B7P2As3Sb2 in R3m | DFT-PBEsol | elastic constant C33 329.1 GPa | elastic constant C44 105.5 GPa | ν (Hill average) 0.161 | estimated Vickers hardness (empirical correlation) 17.67 GPa | longitudinal wave speed c_L in a polycrystal 7.551 km s⁻¹ | isotropic aggregate V_S 4.801 km s⁻¹
RbCdSbCl6 in P312, no. 149 | DFT-r2SCAN | direction-averaged optical dielectric constant 2.969 | orientationally averaged refractive index in the long-wavelength limit 1.723 | signed birefringence (n_ε − n_ω) -0.165
KAlS2 in P-4m2, no. 115 | PET-OMAD-S (machine-learned potential) | softest optical mode frequency at q = 0 (negative if unstable) 70.76 cm^-1
CuLi in Pm-3m, no. 221, at the lattice parameters of PdLi | DFT-r2SCAN (remark: doubtful; without LO-TO splitting) | highest-frequency Γ mode without LO–TO splitting 367 cm^-1
CaPdF6 in Fm-3m, no. 225, (111) in-plane biaxial strain of +2% | DFT-r2SCAN | V/N 17.9 Å³ per atom [experiment: unstrained CaPdF6 (R-3): volume 14.18 Å³/atom (diffraction)]
VTaRh6 in P4/mmm, no. 123 | SCAN+rVV10 | density of states within about 0.2 eV of the Fermi energy 0.452 states/eV per atom
NaBaAlH6 in F-43m | DFT-PBEsol | formation energy -0.35 eV per atom
WRh3 in Pm-3m, no. 221 | vdW-DF3-opt2 | B_0 303 GPa
Y6Co4NiPd in I4/mmm, no. 139, +2.4% strain applied along the [100] axis | r2SCAN+rVV10 | magnetic moment per atom 0.19 μ_B/atom
BaO (barium oxide) in P6_3/m, no. 176 | rigid-ion Morse (force field) | structural energy difference relative to the P63/mmc form 338.9 meV atom⁻¹
SrSb2HfO6 in R3 | DFT-r2SCAN | V/N 18.2 Å³ per atom
SrMg6In2 in P4/mmm, no. 123 | DFT-PBEsol | crystallographic density D_x 3.368 g/cm3 | mean nearest-neighbor separation 3.013 Å
MgHg6Se5Te2 in R3m, no. 160, (0001) in-plane biaxial strain of -1.6% | DFT-PBEsol (remark: without LO-TO splitting) | highest-frequency Γ mode without LO–TO splitting 306 cm^-1
Mg2Sn2P3As in C2, no. 5, (001) in-plane biaxial strain of +0.75% | DFT-PBEsol | V/N 25.7 Å³ per atom
NbRu4Zn2Ge in P4/mmm, no. 123 | PET-OMat-S (machine-learned potential) | B_0 208 GPa
TaWSe3S in Pm, -1.5% biaxial strain in the (001) plane | r2SCAN+D3(BJ) | distance from tantalum to the furthest atom in its first coordination sphere 2.561 Å | perpendicular strain ε_⊥ along the (001) normal 0.732 %
LaCo2PbSi in I4mm, no. 107 | DFT-r2SCAN | crystallographic density D_x 8.653 g/cm3 | mean nearest-neighbor separation 2.484 Å | a 4.076 Å | unit cell dimension c 11.37 Å | average distance from the Pb site to its 4 nearest neighbors 2.603 Å
MgAg2SiSe4 in Pmn21 | DFT-HSE06 | calculated E_gap 1.97 eV
BaPO3 in Fm-3m, no. 225 | QSGW | calculated E_gap 2.48 eV
Fe2CoPd3 in P2/m | DFT-r2SCAN | calculated E_gap 0.00 eV
NiAl5 in C2/m, no. 12 | HSE12s | density of states within about 0.2 eV of the Fermi energy 0.319 states/eV per atom
orthorhombic PtSi in Pnma, +2% uniaxial strain along [001] | DFT (LDA) | V/N 14.9 Å³ per atom [experiment: unstrained PtSi (Pnma): volume 14.95 Å³/atom (diffraction)]
Ga4PBiSb2 in Pmm2, no. 25 | SevenNet-0 (machine-learned potential) (remark: without LO-TO splitting) | highest-frequency Γ mode without LO–TO splitting 288 cm^-1
TiIr2 in Cmmm | rVV10 | density of states within about 0.2 eV of the Fermi energy 0.593 states/eV per atom
Ti2NiAu in P4mm, no. 99, (100) in-plane biaxial strain of -2.4% | DFT-PBEsol | softest optical mode frequency at q = 0 (negative if unstable) 130.0 cm^-1
low-temperature orthorhombic lanthanum cuprate | DFT-r2SCAN | density of states within about 0.4 eV of the Fermi energy 0.141 states/eV per atom
InGa2AlAs4 in C2/m, no. 12 | DFT-r2SCAN | V/N 20.0 Å³ per atom
CaY2SnO in P4/mmm, no. 123 | DFT-PBEsol (remark: without LO-TO splitting) | highest-frequency Γ mode without LO–TO splitting 384 cm^-1
Au6LiAg in Cmmm, no. 65, -1.5% strain applied along the [010] axis | DFT-HSE06 | density of states within about 0.2 eV of the Fermi energy 0.241 states/eV per atom | elastic strain energy 0.567 meV atom⁻¹ | axial stress under uniaxial loading (tensile positive) -0.731 GPa
ScIr2In in Fm-3m, no. 225 | DFT-r2SCAN | crystallographic density D_x 13.68 g/cm3 | mean nearest-neighbor separation 2.778 Å | a 6.416 Å | average distance from the Ir site to its 8 nearest neighbors 2.778 Å
ZrPt3S8 in P-3m1, no. 164 | BEEF-vdW (remark: doubtful: it relaxed to a cell whose proportions differ from the given one's by over 8%; without LO-TO splitting) | highest-frequency Γ mode without LO–TO splitting 327 cm^-1
Na2AlI3 in Immm, no. 71 | DFT-r2SCAN | formation energy -1.06 eV per atom